Computed values

Ti4FeS8 in #12 (at 2.5 GPa) was studied in GFN1-xTB (tight binding) (remark: doubtful: it relaxed to a cell whose proportions differ from the given one's by over 8%), where its mean atomic volume equals 15.7 A^3/atom. Experimentally, Ti4FeS8 (C2/m) at ambient pressure has a volume of 17.82 Å³/atom (diffraction). Within rigid-ion Morse (force field), periclase (MgO) (-1.5% isotropic strain within the (111) plane) is found to have a mean atomic volume of 9.3 A^3/atom. Experimentally, unstrained MgO (Fm-3m) has a volume of 9.35 Å³/atom (300 K, diffraction). Within DFT-PBE, B2 W0.5Mo0.5 in #221 is found to have a mean atomic volume of 16.0 A^3/atom. TaS2 in #58 was studied in MACE-MPA-0 (machine-learned potential), where its mean atomic volume equals 20.0 A^3/atom. In the lab, TaS2 (Fmm2) shows a volume of 35.06 Å³/atom (diffraction). Within DFT-PBE, IrPt2PdSi4 in Pm (-1.5% uniaxial strain along [001]) is found to have a mean atomic volume of 15.0 A^3/atom. Within PET-MAD-S 1.6+D3(BJ) (machine-learned potential), 4H-SiC in P63mc (-1% uniaxial strain along [0001]) is found to have a mean atomic volume of 10.2 A^3/atom. Experimentally, unstrained SiC (24-layer polytype, R3m) has a volume of 10.37 Å³/atom (diffraction). Within PET-OMat-S (machine-learned potential), spinel MgIn2O4 is found to have a mean atomic volume of 13.3 A^3/atom. Within DFT-PBEsol, VNb2TaO8 in #6 is found to have a mean atomic volume of 11.3 A^3/atom. ZnSb4 in #14 was studied in DFT-PBE, where its mean atomic volume equals 31.1 A^3/atom. Within CHGNet 0.3.0 (machine-learned potential), Ti8Al4CN3 in P-3m1 is found to have a mean atomic volume of 13.5 A^3/atom. GdAgSSe in #109 was studied in SevenNet-l3i5 (machine-learned potential), where its mean atomic volume equals 24.2 A^3/atom. Within DFT-PBE, ordered Ga0.5Al0.5P in #156 (ε_[0001] = +0.5%, uniaxial) is found to have a mean atomic volume of 21.0 A^3/atom. Cd3Ga2SnO8 in #8 (+1.2% isotropic strain within the (001) plane) was studied in SevenNet-0 (machine-learned potential), where its mean atomic volume equals 13.5 A^3/atom. Within DFT-PBE, BaTi2SnS6 in #123 (at 1 GPa) is found to have a mean atomic volume of 21.7 A^3/atom. V2NbN3 in #187 was studied in PET-MAD-S 1.6 (machine-learned potential), where its mean atomic volume equals 9.3 A^3/atom. ordered Zr0.5Ti0.5S2 in #115 was studied in SevenNet-l3i5 (machine-learned potential), where its mean atomic volume equals 20.3 A^3/atom. Within DFT-PBE, RuNiAl2 in #99 (ε_[001] = +0.5%, uniaxial) is found to have a mean atomic volume of 12.9 A^3/atom. ordered Ge0.5Si0.5O2 in #82 (+2.25% isotropic strain within the (001) plane) was studied in DFT-PBE, where its mean atomic volume equals 16.4 A^3/atom. Within DFT-PBE, Cs4BiTaCl12 in #164 is found to have a mean atomic volume of 37.7 A^3/atom. Within PET-OMat-S (machine-learned potential), Cd2SnSe2Te in I4/mmm is found to have a mean atomic volume of 27.0 A^3/atom. Within CHGNet 0.3.0 (machine-learned potential), NaLiBa2As2 in P-62m (+1.5% biaxial strain in the (10-10) plane) is found to have a mean atomic volume of 29.4 A^3/atom. Within PET-MAD-S 1.6+D3(BJ) (machine-learned potential), Sr3Hf2SnO9 in #123 is found to have a mean atomic volume of 13.7 A^3/atom. Within DFT-PBEsol, Hf2Ti5N7 in #71 (-2.4% isotropic strain within the (001) plane) is found to have a mean atomic volume of 9.6 A^3/atom. cubic perovskite PbSnO3 was studied in AM05, where its mean atomic volume equals 13.9 A^3/atom. Experimentally, PbSnO3 (Fd-3m) has a volume of 15.39 Å³/atom (diffraction).